Calculations on the point defect In_Ti (site 2 of 2) in orthorhombic lanthanum dititanate (space group No. 36) (1 in 8) with DFT-HSE06 yield a computed largest eigenvalue gap in the neighborhood of the Fermi level of 2.568 eV, a computed energy of the lowest unoccupied state relative to the highest occupied state of 1.855 eV, a total magnetization of the cell of 1 μB and a highest spin magnetic moment among all atomic sites of 0.533 μB. Experiment gives undoped La2Ti2O7 (monoclinic perovskite, P21) a band gap of 3.8 eV.
With DFT-r2SCAN, we obtain for the neutral point defect Ga_Al (site 3 of 3) in monoclinic Al₃GaO₆ (space group No. 8) (30-atom cell) a computed largest eigenvalue gap in the neighborhood of the Fermi level of 4.487 eV and a computed energy of the lowest unoccupied state relative to the highest occupied state of 4.487 eV. When Al3GaO6 (alloy, R-3c) is measured, the band gap is 7.88 eV (film, XPS energy-loss onset).
Calculations on the point defect As_P in tetragonal AlGa₃P₄ (space group No. 111) (under +2.4% of biaxial strain in the (001) plane, 1 in 16) with HSE06@PBE yield a computed largest eigenvalue gap in the neighborhood of the Fermi level of 1.904 eV and a computed energy of the lowest unoccupied state relative to the highest occupied state of 1.904 eV.
With DFT-PBE, we obtain for the point defect N_O (next to 1 Ta) in monoclinic Sr₄AlTaO₈ (space group No. 12) (12.5% N) a computed largest eigenvalue gap in the neighborhood of the Fermi level of 2.300 eV and a computed energy of the lowest unoccupied state relative to the highest occupied state of 0.548 eV.
With DFT-HSE06, we obtain for Pb substituting for Sb in SbFeO3 (space group R3c) (1 in 6) a computed largest eigenvalue gap in the neighborhood of the Fermi level of 1.230 eV and a computed energy of the lowest unoccupied state relative to the highest occupied state of 0.000 eV.
Calculations on rhombohedral ZnInAlO₄ (space group No. 160) with HSE03 yield a computed largest eigenvalue gap in the neighborhood of the Fermi level of 3.216 eV and a computed energy of the lowest unoccupied state relative to the highest occupied state of 3.216 eV.
Calculations on the neutral point defect Sb_In (site 2 of 3) in orthorhombic In₃Al₂As₂Sb₃ (space group No. 44) (30-atom cell) with DFT-HSE06 (remark: doubtful: the step to a band edge, which was taken from another method's bands, may not hold here) yield a computed largest eigenvalue gap in the neighborhood of the Fermi level of 0.412 eV and a computed energy of the lowest unoccupied state relative to the highest occupied state of 0.412 eV.
Calculations on the neutral point defect Ge_Si (4-fold site) in rhombohedral Ge₃Si₃N₈ (space group No. 166) (28-atom cell) with DFT-PBE yield a computed largest eigenvalue gap in the neighborhood of the Fermi level of 1.844 eV and a computed energy of the lowest unoccupied state relative to the highest occupied state of 1.844 eV.
With DFT (LDA), we obtain for the neutral point defect V_Cs (3-fold site) in trigonal Cs₅AgSe₃ (space group No. 157) (27-atom cell) a computed largest eigenvalue gap in the neighborhood of the Fermi level of 0.725 eV and a computed energy of the lowest unoccupied state relative to the highest occupied state of 0.000 eV.
With PBE+D3, we obtain for hexagonal indium monotelluride (InTe) (space group No. 194) a computed largest eigenvalue gap in the neighborhood of the Fermi level of 0.256 eV and a computed energy of the lowest unoccupied state relative to the highest occupied state of 0.256 eV. In experiments on InTe (P63/mmc), the band gap is 1.8 eV (film, 2 layers, scanning tunnelling spectroscopy).
With DFT-r2SCAN, we obtain for the point defect Ga_Ge in orthorhombic hafnium germanate (HfGeO₄) (space group No. 65) (1 in 4) a computed largest eigenvalue gap in the neighborhood of the Fermi level of 2.777 eV and a computed energy of the lowest unoccupied state relative to the highest occupied state of 0.000 eV.
With DFT-HSE06, we obtain for the neutral point defect Laᵢ in trigonal lanthanum oxide (La₂O₃) (space group No. 164) (under -1% of biaxial strain in the (0001) plane, 30-atom cell) a computed largest eigenvalue gap in the neighborhood of the Fermi level of 4.121 eV and a computed energy of the lowest unoccupied state relative to the highest occupied state of 0.000 eV. In the lab, undoped La2O3 (P-3m1) shows a band gap of 6.0 eV.